Calculations on Cd2ZnO3 (Imm2) with r2SCANh yield a calculated largest spacing between adjacent energy levels near the Fermi level of 0.983 eV and a calculated E_LUMO − E_HOMO of 0.983 eV.

Calculations on Na on the K site in Fr2KAlCl6 (Fm-3m) (sublattice concentration 1/4) with DFT-PBEsol yield a calculated largest spacing between adjacent energy levels near the Fermi level of 4.437 eV and a calculated E_LUMO − E_HOMO of 4.437 eV.

With DFT-PBEsol, we obtain for Ba3NiO4 (R-3c) (remark: doubtful) a calculated largest spacing between adjacent energy levels near the Fermi level of 0.980 eV.

Calculations on Ga7AlAs7Sb (R3m) with DFT-HSE06 yield a calculated largest spacing between adjacent energy levels near the Fermi level of 0.524 eV and a calculated E_LUMO − E_HOMO of 0.524 eV.

With r2SCAN0, we obtain for In5GaAl3As9 (P1) (middle pair) a calculated largest spacing between adjacent energy levels near the Fermi level of 2.012 eV and a calculated E_LUMO − E_HOMO of 2.012 eV.

With GW (G₀W₀@r2SCAN), we obtain for As on the O site (site 2 of 2) in LiC2HO2 (P-1) (sublattice concentration 1/16) a calculated largest spacing between adjacent energy levels near the Fermi level of 3.433 eV and a calculated E_LUMO − E_HOMO of 3.433 eV.

Calculations on the neutral Cd vacancy in LaAgCdP2 (P3m1) (45-atom supercell) with WC yield a calculated largest spacing between adjacent energy levels near the Fermi level of 0.590 eV and a calculated E_LUMO − E_HOMO of 0.000 eV.

Calculations on CdZn5Te6 (R3) with DFT-PBEsol yield a calculated largest spacing between adjacent energy levels near the Fermi level of 1.100 eV and a calculated E_LUMO − E_HOMO of 1.100 eV.

Calculations on a neutral As antisite on the P site (site 3 of 4) in ordered AlP0.5As0.5 (R3m) (48-atom supercell) with PBE0 yield a calculated largest spacing between adjacent energy levels near the Fermi level of 2.703 eV and a calculated E_LUMO − E_HOMO of 2.703 eV.

With r2SCANh, we obtain for the neutral H vacancy (6-fold site) in Cs2MgH4 (I4/mmm) (63-atom supercell) a calculated largest spacing between adjacent energy levels near the Fermi level of 2.374 eV, a calculated E_LUMO − E_HOMO of 1.293 eV, a net spin magnetization integrated over the cell of 1 Bohr magnetons and a largest atomic spin magnetic moment of 0.023 Bohr magnetons.

With mTASK, we obtain for Br on the I site in BeAg2I4 (I-42m) (12.5% Br substitution) a calculated largest spacing between adjacent energy levels near the Fermi level of 4.173 eV and a calculated E_LUMO − E_HOMO of 4.173 eV.

With vdW-DF-C09, we obtain for Au on the Ge site in post-perovskite magnesium metagermanate (sublattice concentration 1/6) (remark: doubtful: the moment doesn't fit the electron count, so bands are partly filled on this k-mesh) a calculated largest spacing between adjacent energy levels near the Fermi level of 0.994 eV and a calculated E_LUMO − E_HOMO of 0.000 eV. Experiment gives undoped MgGeO3 (Pbca) an optical gap of 5.68 eV (polycrystal, 295 K, diffuse reflectance).

With vdW-DF2, we obtain for the neutral B vacancy (next to 3 N) in B5N4P (Imm2) (70-atom supercell) a calculated largest spacing between adjacent energy levels near the Fermi level of 0.825 eV and a calculated E_LUMO − E_HOMO of 0.000 eV.

Calculations on P on the O site (site 2 of 3) in CsLi2H3O3 (P21/m) (4.17% P substitution) with r2SCAN+D3(BJ) (remark: doubtful: it relaxed to a cell whose proportions differ from the given one's by over 8%) yield a calculated largest spacing between adjacent energy levels near the Fermi level of 2.714 eV and a calculated E_LUMO − E_HOMO of 0.988 eV.

Calculations on K2SrBe2F8 (R-3m) with DFT-HSE06 yield a calculated largest spacing between adjacent energy levels near the Fermi level of 9.691 eV and a calculated E_LUMO − E_HOMO of 9.691 eV.

Calculations on Mo on the Nb site (site 2 of 2) in bismuth orthoniobate (P-1) (sublattice concentration 1/4) with r2SCAN+D3(BJ)-ATM yield a calculated largest spacing between adjacent energy levels near the Fermi level of 2.166 eV and a calculated E_LUMO − E_HOMO of 0.000 eV. Experiment gives BiNbO4 (P-1) an optical gap of 3.36 eV (at an unstated temperature, by diffuse reflectance, on a polycrystal).